In experiments on BN (hexagonal (layered), P63/mmc), the smallest direct gap is 6.42 eV (film, 300 K, photocurrent excitation spectroscopy). h-BN (+0.5% [1-100] uniaxial strain) was studied in GFN1-xTB (tight binding), where its calculated lowest direct bandgap equals 3.335 eV.